DFT results

We ran DFT-r2SCAN on Sc3In2N5 (Immm) (-1.5% biaxial strain in the (100) plane) and found that its a-axis lattice constant is 3.257 Å, its unit cell dimension b is 4.512 Å, its unit cell dimension c is 15.84 Å, its density ρ is 6.202 g/cc, its mean nearest-neighbour (NN) spacing is 2.235 Å and its minimum distance from Sc to its nearest neighbors is 2.202 Å.

We ran r2SCAN+D3(BJ) on C10H24Cu2N4O8 (P-1) (at 2 GPa) (remark: not the ground state) and found that its a-axis lattice constant is 5.910 Å, its density ρ is 2.070 g/cc, its mean nearest-neighbour (NN) spacing is 1.179 Å, its minimum distance from H to its nearest neighbors is 1.084 Å, its largest H–ligand distance in the first coordination shell is 1.097 Å and its ΔV/V is -8.301 %.

We ran rVV10 on C$_{23}$H$_{11}$F$_5$O$_2$S$_2$ (P$\bar{1}$) and found that its a-axis lattice constant is 8.141 Å, its unit cell dimension b is 9.826 Å, its unit cell dimension c is 12.37 Å, its density ρ is 1.756 g/cc and its mean nearest-neighbour (NN) spacing is 1.263 Å. As measured, it has a = 8.326, b = 9.951, c = 12.787 Å (293 K, X-ray diffraction, on the paper's own axes).

When CuNbO$_3$ (C2/m) is calculated with DFT-PBEsol, the a-axis lattice constant is 9.541 Å, the unit cell dimension b is 8.551 Å, the unit cell dimension c is 6.759 Å, the density ρ is 4.925 g/cc, the mean nearest-neighbour (NN) spacing is 1.834 Å and the β (conventional cell) is 90.21 deg. Experimentally, it has a = 9.499, b = 8.439, c = 6.768 Å (powder X-ray diffraction, on the paper's own axes).